fluorite-type LaH2 [Fm-3m], +1% biaxial strain in the (001) plane / PET-MAD-S 1.6 (machine-learned potential) / mean atomic volume: 15.4 Å³ per atom; vs measured: unstrained LaH2 (Fm-3m): volume 15.17 Å³/atom (diffraction)
SnIn2 [Fm-3m] / PBEsol / mean atomic volume: 30.0 Å³ per atom
Nb3In [Pm-3n] / SevenNet-l3i5 (machine-learned potential) / mean atomic volume: 19.0 Å³ per atom; vs measured: volume 18.64 Å³/atom (diffraction)
tetragonal TiWC [I-4m2] / PBEsol / mean atomic volume: 12.6 Å³ per atom
trigonal AlBNP [P3m1] / PBE / mean atomic volume: 11.6 Å³ per atom
zinc-blende GaP [F-43m], -1.2% (001) biaxial strain / PBEsol / mean atomic volume: 19.8 Å³ per atom; vs measured: unstrained GaP (F-43m): volume 20.24 Å³/atom (diffraction)
L12 YPt3, -1% (001) biaxial strain / PBE / mean atomic volume: 17.3 Å³ per atom; vs measured: unstrained YPt3 (Pm-3m): volume 16.84 Å³/atom (diffraction)
fluorite-type LuH2 / PBE / mean atomic volume: 10.5 Å³ per atom; vs measured: volume 10.62 Å³/atom (diffraction)
α-Zr2N2S, +3% (0001) biaxial strain / CHGNet 0.3.0 (machine-learned potential) / mean atomic volume: 15.4 Å³ per atom; vs measured: unstrained Zr2N2S (P-3m1): volume 14.43 Å³/atom (diffraction)
tetragonal TiTaIr2 [P4/mmm] / LDA / mean atomic volume: 14.9 Å³ per atom
hexagonal Na3Sb [P63/mmc], +1% biaxial strain in the (0001) plane / rSCAN / mean atomic volume: 30.0 Å³ per atom; vs measured: unstrained Na3Sb (P63/mmc): volume 29.48 Å³/atom (diffraction)
PbSb2O6-type SrSb2O6 [P-31m] / PET-OMat-S (machine-learned potential) / mean atomic volume: 15.1 Å³ per atom; vs measured: volume 14.35 Å³/atom (294 K, diffraction)
In2PAs [P-4m2] / PBE / mean atomic volume: 27.9 Å³ per atom
tetragonal HfSiC2 [P-4m2], -2% (001) biaxial strain / PBE / mean atomic volume: 13.0 Å³ per atom
alpha-BeSO4 / PBEsol / mean atomic volume: 11.8 Å³ per atom; vs measured: volume 11.59 Å³/atom (diffraction)
monoclinic NaInS2 [C2/m] / PBEsol / mean atomic volume: 20.7 Å³ per atom; vs measured: NaInS2 (R-3m): volume 20.76 Å³/atom (diffraction)